First-principles data

Q: What does PET-OMat-S (machine-learned potential) give for manganese monoxide (space group R-3m, no. 166) (-2% biaxial strain in the (0001) plane) (remark: doubtful)?
A: The strain energy is 7.561 meV/atom and the ⟨σ∥⟩ (tension positive) is -5.457 GPa.

Task: estimate the DFT-r2SCAN result for RhCo2 (space group P-3m1) (+2% biaxial strain in the (0001) plane).
Answer: net spin moment 1.42 μB/atom

Q: What does DFT-r2SCAN give for Zr2BiNaO6 (space group R3, no. 146) (+2% biaxial strain in the (10-10) plane, other dimensions held)?
A: The lowest q = 0 optical phonon frequency ν_opt (minus sign if imaginary) is 88.01 cm^-1, the ⟨ε∞⟩ is 4.650 and the n_avg (long-wavelength limit, mean over directions) is 2.156.

Q: What does DFT-PBE give for NiAs-type molybdenum mononitride (space group P6_3/mmc, no. 194)?
A: The cell volume per atom is 10.1 Å³/atom.
As measured, MoN (P63mc) has a volume of 10.01 Å³/atom (diffraction).

Q: What does MEAM (force field) give for MnFe3 (space group R-3m) (-1% biaxial strain in the (11-20) plane)?
A: The strain energy is 2.538 meV/atom and the ⟨σ∥⟩ (tension positive) is -3.498 GPa.

Task: estimate the PET-OMAD-S (machine-learned potential) result for SnSSe (space group R3m, no. 160) (remark: doubtful: it includes the strain energy of another functional's geometry).
Answer: ΔEf -0.16 eV/atom

Task: estimate the revTPSS result for IrLi (space group P-6m2, no. 187) (+6.75% shear strain between [0001] and [11-20]).
Answer: density of states within about 0.2 eV of the Fermi energy 0.635 states/eV per atom, strain energy 5.024 meV/atom and shear stress 1.757 GPa

Task: estimate the SevenNet-0 (machine-learned potential) result for barium cadmium tantalate (space group P-3m1, no. 164) (+1.5% biaxial strain in the (0001) plane).
Answer: strain energy 4.692 meV/atom and ⟨σ∥⟩ (tension positive) 3.280 GPa